{"formula": "tetragonal BiTeU", "sg": "P4/nmm", "xc": "PBEsol", "net magnetization [Bohr magnetons per atom]": 0.90, "observed": "saturation moment per atom = 0.7333 μB (single crystal, along c, 2 K, VSM magnetisation against field)"}
{"formula": "monoclinic Cu2MgS2Se2Sn", "sg": "P2", "case": "superlattice with 1/1 periodicity", "xc": "PBEsol", "volume per atom [Å³/atom]": 21.8}
{"formula": "tetragonal LaC2", "sg": "I4/mmm", "xc": "r²SCAN-L", "heat of formation [eV/atom]": -0.43, "observed": "formation enthalpy = -17 kcal/mol (298 K)"}
{"formula": "monoclinic BiK2S2SbTe2", "sg": "Pm", "case": "superlattice with 1/1 periodicity", "xc": "HSE06", "electron band mass [m_e]": 0.20}
{"formula": "HISeZr", "case": "nanosheet, bilayer, parallel stacking, Se over Zr", "xc": "rev-vdW-DF2", "interlayer binding energy of the bilayer [J m-2]": 0.302}
{"formula": "AgFeCl3I", "sg": "P1", "xc": "HSE06", "net magnetization [Bohr magnetons per atom]": 0.83}
{"formula": "cubic CHf2", "sg": "Fd-3m", "xc": "MS-PBEl", "DOS near EF (about ±0.4 eV) [states/eV per atom]": 0.367}
{"formula": "IrCo2Ni2", "sg": "P4/m", "case": "1 + 1 superlattice", "xc": "r2SCAN", "net magnetization [Bohr magnetons per atom]": 1.21}